First-principles data

RuRhAl in Cmcm (in the RuCoAl lattice) was studied in PBEsol, where its electronic DOS in a window of about ±0.2 eV centered on the Fermi energy equals 1.031 states/eV per atom.

Li₂BaSiO₄ in I4̄2m (under biaxial strain of +2% in the (100) plane, other dimensions fixed) was studied in PBEsol, where its hole conductivity effective mass (directional harmonic mean) equals 1.272 m_e, its optical transition energy (median) equals 10.14 eV, its strain-induced change in total energy equals 4.981 meV per atom and its average in-plane stress (tensile positive) equals 3.522 GPa.

Within r²SCAN, MgSiO₃ post-perovskite in Cmcm is found to have an enthalpy of formation of -2.9 eV atom⁻¹. As measured, MgSiO3 (enstatite, Pbca) has a formation enthalpy of -1546.8 kJ/mol (298 K).

Within HISS, Ti2InTe4 in P2/m (on the lattice of Zr2InTe4) is found to have a computed VBM–CBM gap of 0.0 eV.

Within CAM-B3LYP, Mn₂GeCl₆ in C2/m (90° magnetic spiral) is found to have a largest single-site spin moment (m_max) of 4.528 μB.

SnMo₂S₈ in P3̄m1 was studied in rev-vdW-DF2, where its volume per atom equals 26 Å³/atom.

triclinic Ag₂Mo₂O₇ (under biaxial strain of +1% in the (100) plane) was studied in GW (G0W0@r2SCAN), where its computed minimum direct band gap equals 3.653 eV. In the lab, unstrained Ag2Mo2O7 (P-1) shows a smallest direct gap of 2.71 eV (diffuse reflectance).

ZrTa₄Mo in Amm2 (under biaxial strain of -3% in the (010) plane) was studied in SCAN+rVV10, where its electronic DOS in a window of about ±0.2 eV centered on the Fermi energy equals 1.273 states/eV per atom.

Within PET-OMat-S (machine-learned potential), MoPt₂Se₃Te₃ in P3m1 (remark: doubtful: it includes the strain energy of another functional's geometry) is found to have an enthalpy of formation of -0.3 eV atom⁻¹.

Ti₄AlN₃ MAX phase was studied in HISS, where its volume per atom equals 11 Å³/atom. Experiment gives Ti4AlN3 (P63/mmc) a volume of 11.33 Å³/atom (diffraction).

WMo₂NbO₈ in P2/m was studied in PET-MAD-S 1.6 (machine-learned potential), where its G_Hill equals 116.9 GPa, its E_VRH equals 304.6 GPa, its Voigt-Reuss-Hill Poisson ratio ν_VRH equals 0.303, its isotropic aggregate V_P equals 7.485 km/s, its speed of sound (shear waves, polycrystal) equals 3.977 km/s and its Debye temperature from elastic constants equals 591.8 K.

Within HSE06, tetragonal CaTiO₃ is found to have a lattice parameter a of 5.362 Å, a lattice parameter c of 7.754 Å, a density ρ of 4.050 g/cm^3, a ⟨d_NN⟩ of 2.039 Å, a minimum distance from Ca to its nearest neighbors of 2.435 Å and a longest center-to-vertex distance in the Ca coordination polyhedron of 2.681 Å. As measured, it has a = 5.498, c = 7.783 Å (tetragonal, high-temperature phase, between 1498 and 1634 K). As measured, CaTiO3 (perovskite, Pnma) has a density of 4 g/cm³ (specific gravity).

Ba₄Co₄SiGe₃ in I4mm (under biaxial strain of +1% in the (001) plane) was studied in N12, where its electronic DOS in a window of about ±0.4 eV centered on the Fermi energy equals 0.838 states/eV per atom, its strain-induced change in total energy equals 1.543 meV per atom and its average in-plane stress (tensile positive) equals 0.862 GPa.

Cd₃Ga₃Si₂SbO₁₄ in P321 was studied in WC, where its hole conductivity effective mass (directional harmonic mean) equals 2.855 m_e.

Within rev-vdW-DF2, Ir₇Ga in Fm3̄m is found to have a computed VBM–CBM gap of 0.0 eV.

Within vdW-DF, Ta₂PtNiCu₂Al₂ in P4̄m2 is found to have an electronic DOS in a window of about ±0.2 eV centered on the Fermi energy of 0.471 states/eV per atom.

Mg2CdZnS4 in Cm was studied in vdW-DF-cx, where its hole conductivity effective mass (directional harmonic mean) equals 0.478 m_e.

MoCr₄Al in F4̄3m (-0.75% strain applied along the [110] axis) was studied in r²SCAN, where its volume per atom equals 13 Å³/atom.

Within SevenNet-l3i5 (machine-learned potential), VMnPd6 in P4/mmm (at 10 GPa) is found to have a bulk modulus K of 203 GPa.

Sc₂TaCo in Imm2 (under biaxial strain of +2% in the (010) plane) was studied in r2SCAN-L, where its electronic DOS in a window of about ±0.2 eV centered on the Fermi energy equals 0.836 states/eV per atom and its average Fermi velocity equals 2.718 10⁵ m/s.

Within PBEsol, Cu₂SiS₂Te in Imm2 (in the Cu₂GeS₂Te lattice) is found to have a hole conductivity effective mass (directional harmonic mean) of 0.288 m_e, a G_Hill of 33.23 GPa, an E_VRH of 85.36 GPa, a Voigt-Reuss-Hill Poisson ratio ν_VRH of 0.284 and an isotropic aggregate V_P of 4.851 km/s.

Within rev-vdW-DF2, VNO₅ in P4/nmm is found to have a volume per atom of 10 Å³/atom.

Within PET-OMat-S (machine-learned potential), Mo₄CrMn₃ in P4/mmm is found to have a bulk modulus K of 205 GPa.

Within SCAN+rVV10, GaSe in Fm3̄m is found to have an electronic DOS in a window of about ±0.2 eV centered on the Fermi energy of 0.406 states/eV per atom and an average Fermi velocity of 9.883 10⁵ m/s.